First-principles data

rock-salt LiBr (Fm-3m) (at 10 GPa) was studied in DFT (PBE), where its bulk modulus equals 65 GPa. When LiBr (Fm-3m) at ambient pressure is measured, the bulk modulus is 24.3 GPa (piston volume).

Within DFT (PBE), CsCl-type ruthenium monosilicide (Pm-3m, cubic) is found to have a density of states within about 0.2 eV of the Fermi level of 0.126 states/eV per atom, a Drude plasma energy (mean over directions) of 5.729 eV and a resistivity times mean free path, ρλ (mean over directions) of 16.87 10⁻¹⁶ Ω m².

θ-tantalum(III) nitride (P-6m2, hexagonal) (+0.75% uniaxial strain along [1-100]) was studied in DFT (PBEsol), where its volume equals 11 Å³/atom. In experiments on unstrained TaN (P-6m2), the volume is 10.78 Å³/atom (diffraction).

ScAlN2 (R3m) (-0.8% uniaxial strain along [1-100]) was studied in DFT (PBEsol), where its longitudinal speed of sound in a polycrystal equals 8.467 km/s, its transverse speed of sound in a polycrystal equals 4.047 km/s and its elastic Debye temperature equals 587.2 K.

L12 LaPd3 (Pm-3m) was studied in WC, where its density of states within about 0.2 eV of the Fermi level equals 0.245 states/eV per atom and its mean Fermi velocity equals 7.277 10⁵ m/s.

Within DFT (PBEsol), In3P2As (P3m1) is found to have a volume of 26 Å³/atom.

Al3PSb2 (I-4m2, tetragonal) was studied in DFT (PBE), where its formation energy equals -0.3 eV/atom.

cubic gallium monophosphide was studied in DFT-LDA, where its volume equals 20 Å³/atom. Experiment gives it a volume of 20.24 Å³/atom (diffraction).